Calculated properties

HSE run on BiCuO2 (space group R-3m) finished: electronic dielectric constant = 5.34, min ω_opt(Γ) = -50 cm-1, highest optical phonon frequency for q → 0 including the nonanalytic term = 672 cm-1
r²SCAN run on trirutile magnesium tantalate finished: electronic dielectric constant = 4.69, frequency of the lowest-lying optical mode = 25 cm-1, highest optical phonon frequency for q → 0 including the nonanalytic term = 891 cm-1
r²SCAN run on BiPS4 (space group P-1) finished: electronic dielectric constant = 6.69
r²SCAN run on monoclinic SbS2 (space group C2/m, monoclinic) finished: electronic dielectric constant = 11.97
r²SCAN run on tetragonal BaAg2SiSe4 (space group I-42m, tetragonal) finished: electronic dielectric constant = 6.64
r²SCAN run on ZrBr2 (space group P63/mmc) finished: electronic dielectric constant = 9.65
r²SCAN run on cubic perovskite sodium tantalate finished: electronic dielectric constant = 4.65, frequency of the lowest-lying optical mode = -75 cm-1, highest optical phonon frequency for q → 0 including the nonanalytic term = 874 cm-1
r²SCAN run on monoclinic TlAsTe2 (space group Cc, monoclinic) finished: electronic dielectric constant = 12.56, min ω_opt(Γ) = 23 cm-1, highest optical phonon frequency for q → 0 including the nonanalytic term = 217 cm-1
r²SCAN run on CuC4N3 (space group Ima2) finished: electronic dielectric constant = 4.07
r²SCAN run on hexagonal tin monosulfide (SnS) (space group P63mc, hexagonal) finished: electronic dielectric constant = 11.19 [measured: SnS (Pnma): electronic permittivity = 19 (single crystal, along b, 300 K, oscillator fit to polarised far-infrared reflectivity)]
r²SCAN run on monoclinic rubidium molybdate finished: electronic dielectric constant = 2.60, min ω_opt(Γ) = 43 cm-1, highest optical phonon frequency for q → 0 including the nonanalytic term = 907 cm-1
r²SCAN run on CsRa2LuS4 (space group Cmmm) finished: electronic dielectric constant = 4.56
r²SCAN run on Ba3Ti3O6(BO3)2 (space group P-62m) finished: electronic dielectric constant = 4.59, min ω_opt(Γ) = -158 cm-1, highest optical phonon frequency for q → 0 including the nonanalytic term = 1375 cm-1
HSE run on rhombohedral KTa(BO3)2 (space group R-3, rhombohedral) finished: electronic dielectric constant = 2.96, min ω_opt(Γ) = 104 cm-1, highest optical phonon frequency for q → 0 including the nonanalytic term = 1456 cm-1
r²SCAN run on SiO2 (space group Pmn21) finished: electronic dielectric constant = 2.14 [measured: SiO2 (α-quartz, P3121): electronic permittivity = 2.4]
r²SCAN run on rhombohedral tricalcium tungstate (Ca3WO6) (space group R3, rhombohedral) finished: electronic dielectric constant = 3.88, min ω_opt(Γ) = 156 cm-1, highest optical phonon frequency for q → 0 including the nonanalytic term = 808 cm-1, mean wavenumber of the polar vibrational modes = 266 cm-1
r²SCAN run on rhombohedral ordered Sn0.5Ge0.5Te (space group R3m, rhombohedral) finished: electronic dielectric constant = 21.34
r²SCAN run on monoclinic ZnBr3Cl (space group C2/c, monoclinic) finished: electronic dielectric constant = 4.34
GGA-PBE run on trigonal ScAgZnAsP (space group P3m1, trigonal) finished: electronic dielectric constant = 23.17, min ω_opt(Γ) = 74 cm-1, highest optical phonon frequency for q → 0 including the nonanalytic term = 302 cm-1
r²SCAN run on rhombohedral Bi3ScO6 (space group R-3, rhombohedral) finished: electronic dielectric constant = 5.44, frequency of the lowest-lying optical mode = 51 cm-1, highest optical phonon frequency for q → 0 including the nonanalytic term = 634 cm-1, maximum principal refractive index n_max = 2.37, largest principal component of the Born dynamical charge on scandium = 5.23 e
r²SCAN run on NaAlO2 (space group Fd-3m) finished: electronic dielectric constant = 2.41, min ω_opt(Γ) = -231 cm-1, highest optical phonon frequency for q → 0 including the nonanalytic term = 1054 cm-1
r²SCAN run on monoclinic CsTlBi2S4 (space group Pm, monoclinic) finished: electronic dielectric constant = 8.59
r²SCAN run on rhombohedral potassium hexafluoroantimonate (KSbF6) (space group R-3, rhombohedral) finished: electronic dielectric constant = 2.06
r²SCAN run on orthorhombic Ba4Pb3O10 (space group Cmce, orthorhombic) finished: electronic dielectric constant = 5.84, min ω_opt(Γ) = -22 cm-1, highest optical phonon frequency for q → 0 including the nonanalytic term = 626 cm-1
r²SCAN run on NbO2F (space group P-6m2) finished: electronic dielectric constant = 3.88, frequency of the lowest-lying optical mode = -45 cm-1, highest optical phonon frequency for q → 0 including the nonanalytic term = 965 cm-1, maximum principal refractive index n_max = 2.27, largest principal component of the Born dynamical charge on niobium = 10.07 e
r²SCAN run on monoclinic BaBe2(PO4)2 (space group C2/c, monoclinic) finished: electronic dielectric constant = 2.52, min ω_opt(Γ) = 54 cm-1, highest optical phonon frequency for q → 0 including the nonanalytic term = 1358 cm-1
r²SCAN run on monoclinic CaPa2N4 (space group P2/m, monoclinic) finished: electronic dielectric constant = 6.36, min ω_opt(Γ) = -64 cm-1, highest optical phonon frequency for q → 0 including the nonanalytic term = 645 cm-1
r²SCAN run on BaPb2IF5 (space group P4/nmm) finished: electronic dielectric constant = 3.83, frequency of the lowest-lying optical mode = 33 cm-1, highest vibrational frequency = 373 cm-1
r²SCAN run on monoclinic BaBC3N3(CN) (space group C2/m, monoclinic) finished: electronic dielectric constant = 2.60, min ω_opt(Γ) = -188 cm-1, highest optical phonon frequency for q → 0 including the nonanalytic term = 2272 cm-1
r²SCAN run on hexagonal ordered K0.5Na0.5Te (space group P63/mmc, hexagonal) finished: electronic dielectric constant = 4.74
r²SCAN run on trigonal lithium hexafluorohafnate (Li2HfF6) (space group P-31m, trigonal) finished: electronic dielectric constant = 2.23, frequency of the lowest-lying optical mode = 157 cm-1, highest optical phonon frequency for q → 0 including the nonanalytic term = 607 cm-1, total width Δω of the hyperbolic spectral ranges = 130 cm-1, lowest polar phonon frequency = 157 cm-1
HSE run on tetragonal Cs2KCa2F7 (space group I4/mmm, tetragonal) finished: electronic dielectric constant = 2.07, min ω_opt(Γ) = -33 cm-1, highest optical phonon frequency for q → 0 including the nonanalytic term = 484 cm-1